Calculated properties

Q: What does r²SCAN give for CoCr₂Pb (#225)?
A: The density of states within about 0.2 eV of the Fermi level is 0.544 states/eV per atom, the mean Fermi velocity is 3.210 10⁵ m/s, the spin polarisation near the Fermi level is 18.39 % and the largest spin moment on one atom is 3.399 μB.

Q: What does GGA-PBE give for copper indium oxide (CuInO₂) (#99) (at 6 GPa)?
A: The density of states within about 0.2 eV of the Fermi level is 0.283 states/eV per atom and the mean Fermi velocity is 5.860 10⁵ m/s.

Task: estimate the LDA result for Ge₃IrLa (#107).
Answer: density of states within about 0.2 eV of the Fermi level 0.292 states/eV per atom

Task: estimate the PBE+rVV10L result for CHfN₂Zr₂ (#156) (ε_biax = -1% in the (112̄0) plane).
Answer: density of states within about 0.2 eV of the Fermi level 0.292 states/eV per atom

Task: estimate the r2SCAN+SOC result for O₄TaW (#187) (ε_biax = +0.75% in the (0001) plane).
Answer: density of states within about 0.2 eV of the Fermi level 0.471 states/eV per atom

Task: estimate the GGA-PBE result for rock-salt HfN (Fm-3m).
Answer: density of states within about 0.2 eV of the Fermi level 0.312 states/eV per atom, mean Fermi velocity 10.66 10⁵ m/s, shear modulus (Hill average) 154.6 GPa, Young's modulus (Hill average) 389.5 GPa, elastic constant C11 585.5 GPa and elastic constant C12 112.7 GPa
As measured, it has a shear modulus of 174 GPa (rock salt), a Young's modulus of 420 GPa (ceramic, 298 K, stoichiometric, porosity unknown), a C11 of 679 GPa (295 K, neutron scattering) and a C12 of 119 GPa (rock salt).

Task: estimate the LAK result for face-centered cubic gold.
Answer: density of states within about 0.2 eV of the Fermi level 0.279 states/eV per atom, mean Fermi velocity 14.31 10⁵ m/s, shear modulus (Hill average) 11.44 GPa, Young's modulus (Hill average) 33.06 GPa, elastic constant C11 109.5 GPa and elastic constant C12 95.03 GPa
When it is measured, the shear modulus is 27.5 GPa, the Young's modulus is 80 GPa, the C11 is 196 GPa (single crystal) and the C12 is 162.98 GPa (single crystal, 296.5 K).

Q: What does r²SCAN give for Co2GaAl (P4/mmm) (+0.8% biaxial strain in the (100) plane)?
A: The density of states within about 0.2 eV of the Fermi level is 0.474 states/eV per atom and the mean Fermi velocity is 2.513 10⁵ m/s.